Ca1 F6 Sn1 [P312] by vdW-DF2 => volume 16.0 Å³/atom
Au2 C2 N2 O1 S1 [Pm], ε_biax = +3% in the (001) plane by HSE06+D3 => lattice constant a 3.728 Å, lattice constant b 6.651 Å, lattice constant c 6.354 Å, density 5.227 g/cm³, mean distance to the nearest neighbour 1.447 Å, shortest distance from S to its first shell of neighbours 1.555 Å
Ag2 Sc1 Sr1 [P4/mmm] by DFT-PBEsol => phonon-limited resistivity at 300 K 23.6 μΩ cm
CsLiOsO4 [I-4] by DFT-r2SCAN (remark: doubtful) => static permittivity 5.2
ordered Cs0.5Rb0.5Li2Bi [Pmm2] by sX-LDA => calculated band gap 0.38 eV
orthorhombic GdScO3 by rigid-ion Morse (force field) => volume 12.7 Å³/atom; vs experimental value: volume = 12.47 Å³/atom (diffraction)
TiTeHI [R3m], on the lattice of TiSeHI by HSE06+D3 => lowest optical phonon at the zone centre (negative if imaginary) 104.6 cm⁻¹
Ca1 Ga2 Mg2 [I4/mmm] by DFT-r2SCAN => volume 22.5 Å³/atom
Pt7 Zr1 [Fm-3m] by MACE-MPA-0 (machine-learned potential) => energy of formation -0.49 eV/atom
Cd1 O1 [Fm-3m], uniaxial strain ∥ [001]: -2.4% by r²SCAN+D3(BJ) => volume 12.8 Å³/atom; vs experimental value: unstrained Cd1 O1 (Fm-3m): volume = 12.94 Å³/atom (diffraction)
Li2Ga2S3Se [C2] by r²SCAN+D3(BJ)-ATM => mean electronic relative permittivity 4.768, long-wavelength refractive index (mean over directions) 2.184
ordered BaMgSe0.5S1.5 [Pmm2], uniaxial strain ∥ [001]: +2% by DFT-PBEsol => volume 25.7 Å³/atom
Li3 Sb1 [Fm-3m], [110]–[001] shear strain: +3.6% by PBEsol+SOC => calculated band gap 0.44 eV; vs experimental value: unstrained Li3 Sb1 (β, Fm-3m): band gap = 1.25 eV
Hf3S4Te2 [C2/m], -2% biaxial strain in the (100) plane by HSE06+D3(BJ) => volume 23.9 Å³/atom
BeMg3STe3 [R3m] by DFT-PBEsol => lowest optical phonon at the zone centre (negative if imaginary) 56.61 cm⁻¹, mean electronic relative permittivity 5.911, long-wavelength refractive index (mean over directions) 2.431
ordered Ba0.5Ca0.5SO4 [R-3] by DFT-r2SCAN => static permittivity 7.7
Cu2 Sn1 Te3 [Imm2], under 4.5 GPa pressure by DFT-HSE06 (remark: doubtful) => calculated smallest direct gap 0.466 eV
SrAl2Ge2O8 [P-3] by DFT-PBEsol => shear modulus (Hill average) 34.92 GPa, Young's modulus (Hill average) 92.56 GPa, elastic constant C11 153.5 GPa, elastic constant C12 76.99 GPa, elastic constant C13 53.81 GPa, elastic constant C33 127.4 GPa
Bi1 Cs1 F6 Rb2 [R3] by DFT-PBEsol => calculated smallest direct gap 4.910 eV
Ge3 Y1 [Cmcm] by CHGNet 0.3.0 (machine-learned potential) => volume 21.2 Å³/atom
Ag2 Ba1 Pd1 [R-3m] by BEEF-vdW => resistivity times mean free path, ρλ (in the basal plane) 14.62 10⁻¹⁶ Ω m², resistivity times mean free path, ρλ (along c) 35.04 10⁻¹⁶ Ω m²
Rb2BaSn2Te4 [C2/m] by DFT-r2SCAN => mean electron mass 0.26 m_e
Ag3 Au2 Cu1 Sn2 [Amm2] by DFT-PBEsol => lowest optical phonon at the zone centre (negative if imaginary) 31.32 cm⁻¹
ordered Sr0.75Ca1.25As [C2], [010]–[001] shear strain: +3.38% by rev-vdW-DF2 => calculated band gap 0.00 eV
In2MnSnS4 [I-42m] by DFT-PBEsol => volume 23.1 Å³/atom
B1 In2 P3 [I-4m2] by rev-vdW-DF2 => shear modulus (Hill average) 37.11 GPa, Young's modulus (Hill average) 96.08 GPa, elastic constant C11 130.3 GPa, elastic constant C12 34.40 GPa, elastic constant C13 58.46 GPa
2H-AgAlO2, ε_biax = -1.5% in the (11-20) plane by GAM => lowest optical phonon at the zone centre (negative if imaginary) 43.22 cm⁻¹, mean electronic relative permittivity 5.185, long-wavelength refractive index (mean over directions) 2.277
Al2 As1 Ga1 N2 [I-4m2] by revTPSS => density of states within about 0.2 eV of the Fermi level 0.122 states/eV per atom
Cs1 Li1 Se1 [P-6m2] by DFT (LDA) (remark: doubtful) => hole mass (harmonic mean over directions) 1.117 m_e
ordered AlSb0.75As0.25 [R-3m], under 4.5 GPa pressure by PET-MAD-S 1.6 (machine-learned potential) (remark: without LO-TO splitting) => top optical phonon 294 cm-1
Fr1 Ga1 O2 [I-42d] by DFT-HSE06 => energy of formation -1.75 eV/atom
I6 Ir1 Li1 Rb2 [P-3m1] by DFT-r2SCAN => mean electronic relative permittivity 3.742, long-wavelength refractive index (mean over directions) 1.934